DFT results

KNaNb2O6 (space group Pm), -2.25% biaxial strain in the (001) plane, other dimensions held; DFT-PBEsol; lowest optical-branch frequency at the BZ center (negative for an imaginary mode) 95.49 cm^-1; average high-frequency dielectric constant 5.483; direction-averaged n(0) 2.342; vs experiment: Na0.5K0.5NbO3 (alloy, Amm2): refractive index 2.23 (film, at 670 nm, along c, 298 K, approximate value, waveguide refractometry); unstrained KNaNb2O6 (alloy, Amm2): electronic permittivity 4.8 (99% dense, 295 K, oscillator fit to infrared reflectivity and THz spectra)
monoclinic ordered SrZn₂Al₀.₅In₀.₅Si (space group C2); DFT-HSE06; mean atomic volume 21 Å³ per atom
ScGaN2 (space group Pmn21); DFT-r2SCAN; formation energy from the elements -1.2 eV atom⁻¹
tetragonal intermetallic Ti₃Pd₅ (space group P4/mmm), (001) in-plane biaxial strain of +3%; MEAM (force field); mean atomic volume 16 Å³ per atom
Zr2TiPt3GeSi2 (space group Imm2); DFT-HSE06; mean atomic volume 18 Å³ per atom
tetragonal Sn₃Ge₂Si (space group I-4m2); rev-vdW-DF2; calculated VBM–CBM gap 0.0 eV
Mg2CdZnO4 (space group Cm), +1% biaxial strain in the (001) plane; DFT-PBEsol; static dielectric constant 8
monoclinic ordered Ba₀.₇₅Sr₀.₂₅C₂ (space group C2); PET-OMat-S (machine-learned potential); speed of sound (shear waves, polycrystal) 1.683 km s⁻¹; elastic-constant Debye temperature TD 199.7 K
tetragonal ordered Hf₁.₅Ti₀.₅Pd (space group P4mm); SCAN; density of states N(E) averaged over approximately EF ± 0.4 eV 0.656 states/eV per atom
Te4As3PI4 (space group P3m1), +2.4% uniaxial strain along [1-100], other dimensions held; DFT (LDA); strain energy 3.825 meV/atom; axial stress under uniaxial loading (tensile positive) 1.750 GPa
L12 Ni₃Pt (space group Pm-3m), (001) in-plane biaxial strain of +0.5%; DFT (LDA); density of states N(E) averaged over approximately EF ± 0.2 eV 1.700 states/eV per atom; ⟨vF⟩ 2.496 10⁵ m/s; spin polarization near the Fermi level -61.84 %; maximum site-projected spin moment 0.695 μ_B
tetragonal La₂EuO₄I (space group P4/mmm); MACE-MPA-0 (machine-learned potential) (remark: without LO-TO splitting); top zone-centre optical mode 463 cm^-1